Simulation summary

crystal & space group & method & volume per atom [Å^3/atom] & measured \\
\hline
NZr & #194 & GGA-PBE & 12.1 & NZr (Fm-3m): volume 11.99 Å³/atom (diffraction) \\
Cd₃Te₄Zn & #215 & DFT-LDA & 31.3 & - \\
CHf₂N₂Ti & #139 & PET-OMat-S (machine-learned potential) & 11.3 & - \\
Al₃LiP₄Sr & #215 & PET-OMat-S (machine-learned potential) & 22.8 & - \\
S₃Sb₂ & #12 & PBE+D3(BJ) & 23.8 & S3Sb2 (Pnma): volume 24.30 Å³/atom (diffraction) \\
W3Ta2MoB2P2 & Pm & GGA-PBEsol & 13.1 & - \\
AsIn₂Sb & #115 & PBE+D3(BJ) & 32.1 & - \\
diamond cubic Si & Fd-3m & GFN1-xTB (tight binding) & 22.0 & volume 20.02 Å³/atom (300 K, diffraction) \\